First-principles data

* WCr2MnB4 (Imm2), no spin: PBE shear modulus 174 GPa, Young's modulus 440 GPa
* NbPtSi (Pnma): PBE crystal density 11.35 g/cm^3, signed distance to the hull of all other phases (positive above) -107 meV per atom, cohesive energy (E_coh) 6.50 eV per atom, electronic density of states at the Fermi level N(EF) 0.55 per eV per atom
* MnFeScO4 (Imma): HSE06 largest atomic magnetic moment 4.14 Bohr magnetons, saturation magnetisation μ_0M_s 0.00 T, energy of the lowest non-ferromagnetic order relative to the ferromagnetic state -200 meV per magnetic atom
* LiMnTc2O6 (R3): r²SCAN+U V/N 10.4 Å³ per atom
* V2SeBr3 (Ima2): r²SCAN+U crystal density 4.51 g/cm^3, signed distance to the hull of all other phases (positive above) 62 meV per atom
* YCuCdTe3 (R3m): r²SCAN+rVV10 calculated Eg 0.80 eV
* CrB-type titanium monoboride: r2SCAN magnetic moment per atom 0.00 μB/atom
* NaMnTiI6 (P312): r²SCAN+U+rVV10 E_f -0.99 eV per atom
* AcTeF (P-6m2): r²SCAN+rVV10 crystal density 7.86 g/cm^3, cohesive energy (E_coh) 5.58 eV per atom
* BaFe3O6 (C2/m): r2SCAN (remark: the magnetic order is undecided) largest atomic magnetic moment 3.81 Bohr magnetons, saturation magnetisation μ_0M_s 0.32 T, energy of the lowest non-ferromagnetic order relative to the ferromagnetic state -58 meV per magnetic atom
* shandite Co3Sn2S2: PBE largest atomic magnetic moment 0.36 Bohr magnetons, saturation magnetisation μ_0M_s 0.11 T, absolute value of the spin polarization at EF 92 %, energy of the lowest non-ferromagnetic order relative to the ferromagnetic state 12 meV per magnetic atom [observed: ordered moment = 0.3 μB (rhombohedral shandite, for Co, earlier transport measurements as cited), saturation moment per atom = 0.124 μB (shandite, single crystal)]
* Mn4Ni3Cu3Si2 (Amm2): r2SCAN V/N 12.3 Å³ per atom